With DFT (r2SCAN), we obtain for half-Heusler BiNiSc a volume per atom of 20.0 Å³/atom. With DFT (LDA), we obtain for matlockite-type SrFBr in P4/nmm, no. 129 a volume per atom of 20.3 Å³/atom. Calculations on GeSb2Se4 in I-4m2, no. 119 with DFT (LDA) yield a volume per atom of 25.0 Å³/atom. Calculations on Mg4SnSiO8 in F-43m with SevenNet-0 (machine-learned potential) yield a volume per atom of 10.7 Å³/atom. Calculations on VMoW2S8 in Pmm2, no. 25 (+0.75% (010) biaxial strain) with PBE+D3(BJ) yield a volume per atom of 17.3 Å³/atom. With PET-OMat-S (machine-learned potential), we obtain for Cu2O in Pn-3m (-1.5% uniaxial strain along [111]) a volume per atom of 13.1 Å³/atom. As measured, unstrained Cu2O (Pn-3m) has a volume of 12.97 Å³/atom (diffraction). Calculations on δ-niobium nitride with DFT (PBEsol) yield a volume per atom of 10.5 Å³/atom. Experiment gives it a volume of 10.52 Å³/atom (diffraction). Calculations on InY2N3 in C2/c, no. 15 with PET-OMat-S (machine-learned potential) yield a volume per atom of 14.2 Å³/atom. With DFT (PBEsol), we obtain for InGaO3 in R3c a volume per atom of 11.1 Å³/atom. In experiments on InGaO3 (P63/mmc), the volume is 11.42 Å³/atom (diffraction). With MEAM (force field), we obtain for CuCo in C2/m, no. 12 (uniaxially strained by +1.6% along [100]) a volume per atom of 11.7 Å³/atom. With DFT (PBE), we obtain for VTaCN in P3m1, no. 156 a volume per atom of 10.2 Å³/atom. Calculations on Ru2GdGe2 in I4/mmm, no. 139 (-1% (001) biaxial strain) with SevenNet-0 (machine-learned potential) yield a volume per atom of 18.1 Å³/atom. With MACE-MPA-0 (machine-learned potential), we obtain for SiSn in C2/c, no. 15 (-0.5% (001) biaxial strain) a volume per atom of 27.0 Å³/atom. With MACE-MPA-0+D3(BJ) (machine-learned potential), we obtain for c-boron nitride (-0.8% (001) biaxial strain) a volume per atom of 5.8 Å³/atom. Experiment gives unstrained BN (F-43m) a volume of 5.91 Å³/atom (diffraction). Calculations on antimony(III) telluride in R-3m, no. 166 with vdW-DF2 yield a volume per atom of 38.9 Å³/atom. In the lab, Sb2Te3 (R-3m) shows a volume of 31.24 Å³/atom (diffraction). With DFT (LDA), we obtain for yttrium orthoaluminate in R-3c, no. 167 a volume per atom of 9.7 Å³/atom. Experimentally, YAlO3 (P63/mmc) has a volume of 12.34 Å³/atom (diffraction). With CHGNet 0.3.0 (machine-learned potential), we obtain for Ga3P2As in P3m1, no. 156 a volume per atom of 21.6 Å³/atom. Calculations on Si7Ge4Sn3 in Cm, no. 8 (+1.2% (010) biaxial strain) with optB88-vdW yield a volume per atom of 25.0 Å³/atom. With DFT (PBE), we obtain for Al2Cd2InScO8 in Pm, no. 6 (pressurized to 6 GPa) a volume per atom of 11.9 Å³/atom. With PW91, we obtain for Cu2AuAsSe4 in P-42m, no. 111 a volume per atom of 24.0 Å³/atom. Calculations on Pt2Ba in Fd-3m, no. 227 with MACE-MPA-0 (machine-learned potential) yield a volume per atom of 22.1 Å³/atom. Calculations on IrCo3GeSi3 in R3 (at 10 GPa) with DFT (PBE) yield a volume per atom of 11.5 Å³/atom. With DFT (PBE), we obtain for Hf2ZrWC4 in C2/m a volume per atom of 12.0 Å³/atom. With DFT (PBE), we obtain for VAlAg4O6 in F222, no. 22 a volume per atom of 12.4 Å³/atom.